First-principles data

## HfSSe (C2/m)
DFT-PBE results
remark: doubtful: it includes the strain energy of another functional's geometry
ΔHf: -1.5 eV atom⁻¹

## BrCa2ClH2 (P4mm, No. 99), (001) in-plane biaxial strain of -2%
r²SCAN+D3(BJ) results
strain energy Es: 3.350 meV/atom
average in-plane stress (tensile positive): -1.485 GPa

## Cu3PSe4 (Pmn21), -1% biaxial strain in the (100) plane
mBJ results
calculated electronic band gap: 0.6 eV
expt.: Cu3PSe4 (Pmn21): optical gap 1.4 eV (at room temperature, by diffuse reflectance, on a powder)

## GaAl2Sb3 (P3m1), +0.8% biaxial strain in the (10-10) plane
DFT-PBEsol results
atomic volume: 29 Å3/atom